First-principles data

| crystal | space group | theory | volume [Å³/atom] | measured |
|---|---|---|---|---|
| caesium aluminate | Fd-3m | LAK | 17 | volume = 16.60 Å³/atom (diffraction) |
| In$_2$B$_2$N$_3$As | P-6m2 | rev-vdW-DF2 | 14 | - |